As measured, CuSe (P63/mmc) has a formation enthalpy of -39.5 kJ/mol (α, 298.15 K, direct synthesis calorimetry). When klockmannite CuSe is calculated with PBE+D3(BJ), the ΔE$_f$ is -0.06 eV per atom.
When MoSnS$_4$ in P$\bar{6}$m2, #187 (ε$_{biax}$ = -1.2% in the (0001) plane) is calculated with rev-vdW-DF2, the elastic strain energy is 4.476 meV per atom and the avg. in-plane stress (+ = tension) is -2.893 GPa.
In experiments on KI (Fm-3m), the highest zone-centre phonon is 101 cm⁻¹ (film, far-infrared transmission). When KI in P6$_3$/mmc, #194 (external pressure of 3 GPa) is calculated with PBE (remark: without LO-TO splitting), the highest Γ-point phonon frequency is 165 1/cm.
When Pt$_2$Ti$_2$GeSi in P$\bar{4}$m2, #115 (ε$_{biax}$ = +1.5% in the (001) plane) is calculated with PW91, the atomic volume is 17.8 A^3/atom.